DFT results

formula; symmetry; method; remark; formation energy [eV per atom]; experiment
SnWO₅; Amm2; PBE; -; -1.8; -
ordered Mg₀.₅Hg₀.₅WO₄; P2; PBE; doubtful: it includes the strain energy of another functional's geometry; -2.0; -
Co₅Pt₃Ni₂; P2/m; LDA; doubtful; 0.0; -
Cd₃HgZn₂Te₆; P3m1; optB88-vdW; -; -0.3; -
FeCo7; Cmm2; PET-OMat-S (machine-learned potential); -; 0.0; -
B20 NiSi; P213; PET-OMat-S (machine-learned potential); -; -0.4; NiSi (Pnma): formation enthalpy = -85.9 kJ/mol, or -0.445 eV/atom
barium monosilicide (BaSi); Cmcm; r²SCAN+D4; doubtful: it includes the strain energy of another functional's geometry; -0.5; formation enthalpy = -100 kJ/mol (give or take 0.03, by Knudsen effusion)
KScSn₂O₆; Pmm2; PBEsol; -; -2.1; -